DFT results

- ZrCuGe (space group I4/mmm, no. 139): PET-OMat-S (machine-learned potential) bulk modulus B0 126 GPa
- GaNb (space group Cmcm, no. 63): HSE06 bulk modulus B0 170 GPa
- ZnScY2 (space group P4mm, no. 99): PBEsol bulk modulus B0 53 GPa
- BAl4As5 (space group I-4): GFN1-xTB (tight binding) bulk modulus B0 78 GPa
- Ga3Zr5HfN3 (space group Cm, no. 8): PET-OMAD-S (machine-learned potential) bulk modulus B0 140 GPa
- In2Sc2LaN5 (space group C2/m, no. 12): PET-OMAD-S (machine-learned potential) bulk modulus B0 146 GPa
- AlVTi2C2 (space group P6_3mc, no. 186): PBEsol bulk modulus B0 180 GPa
- SrP4 (space group P21/c): PBEsol bulk modulus B0 45 GPa
- Al4Mg (space group I4/m, no. 87): MACE-MPA-0 (machine-learned potential) bulk modulus B0 72 GPa
- Ni2YGeP (space group I4mm, no. 107): PBEsol bulk modulus B0 147 GPa
- BaMg2As2 (space group C2/m): PET-OMAD-S (machine-learned potential) bulk modulus B0 47 GPa
- VHfGe4 (space group C2/m, no. 12): PET-OMat-S (machine-learned potential) bulk modulus B0 116 GPa
- ScNaGeO4 (space group I-4, no. 82): SevenNet-l3i5 (machine-learned potential) bulk modulus B0 39 GPa
- BiLi4RbCsSb (space group Pmm2, no. 25): PBEsol bulk modulus B0 16 GPa
- As2ZrO5 (space group Cmc21): SevenNet-0 (machine-learned potential) bulk modulus B0 27 GPa
- ZnAu2Y2La (space group I4mm, no. 107): MACE-MPA-0 (machine-learned potential) bulk modulus B0 66 GPa
- Cd7S4Te3 (space group Imm2): Stillinger-Weber (force field) bulk modulus B0 51 GPa
- SnMnNa2STe3 (space group Cm, no. 8): PET-OMat-S (machine-learned potential) bulk modulus B0 20 GPa
- BeKSb (space group P-6m2, no. 187): HSE06 bulk modulus B0 33 GPa
- ferroselite (iron diselenide), at 2 GPa: PBEsol bulk modulus B0 149 GPa; vs lab value: FeSe2 (marcasite-type orthorhombic, Pnnm) at ambient pressure: bulk modulus = 121.6 GPa (single crystal, 300 K, single-crystal X-ray microdiffraction in diamond anvil cell)
- TaZr3C (space group Pm-3m, no. 221): HSE06 bulk modulus B0 157 GPa
- SrBa3Li4P4 (space group C2/m, no. 12): LDA bulk modulus B0 47 GPa
- TaNb2MoC4 (space group Pmm2, no. 25): PET-OMat-S (machine-learned potential) bulk modulus B0 295 GPa
- YZr3Co6Al2 (space group R3m): PBEsol bulk modulus B0 160 GPa